Computed values

Crystal	Symmetry	Case	Functional	Remark	Result	lab value
AlInN2	Cm	-	PBEsol	-	directionally averaged hole effective mass (harmonic mean) 0.384 mₑ	-
orthorhombic ZrVTi<sub>2</sub>Si<sub>4</sub>	Cmmm	-	PET-OMat-S (machine-learned potential)	without LO-TO splitting	top zone-centre optical mode 387 1/cm	-
monoclinic HfSnI<sub>8</sub>	P2	-	PET-MAD-S 1.6+D3(BJ) (machine-learned potential)	-	shear modulus (VRH average) 8.05 GPa; modulus of elasticity (Hill average) 19.95 GPa; Poisson's ratio (Hill) 0.239	-
HgCdS2	Cm	-	Stillinger-Weber (force field)	-	atomic volume 25.0 Å3/atom	-
calcite-type VBO<sub>3</sub>	-	-	SCAN	-	net magnetization 0.40 μ_B/atom	net moment 0.362 μB/atom (from static magnetisation)
cubic WO<sub>3</sub>	Pm-3m	-4.5% uniaxial strain along [001], other dimensions held	GW (G0W0@PBE)	-	calculated minimum direct band gap 2.063 eV	unstrained WO3 (P21/c): smallest direct gap 3.5 eV (direct optical gap, photoelectrochemical)
AgP<sub>2</sub>BiSe<sub>6</sub>	-	free-standing 2D crystal	PBE	doubtful	directionally averaged hole effective mass (harmonic mean) 1.097 mₑ	-
orthorhombic TiTaSiGe	Pmmm	-3% biaxial strain in the (010) plane	MACE-MPA-0 (machine-learned potential)	-	atomic volume 15.4 Å3/atom	-